Simulation summary

When AgF (P63/mmc) (+2.4% biaxial strain in the (0001) plane) is calculated with LAK, the volume is 15.4 Å³/atom. In the lab, unstrained AgF (Fm-3m) shows a volume of 14.89 Å³/atom (diffraction).

We ran HLE16 on SrHe2TiF6 (Fm-3m) and found that its mean electronic relative permittivity is 1.914, its long-wavelength refractive index (mean over directions) is 1.383 and its birefringence (extraordinary less ordinary index) is 0.000.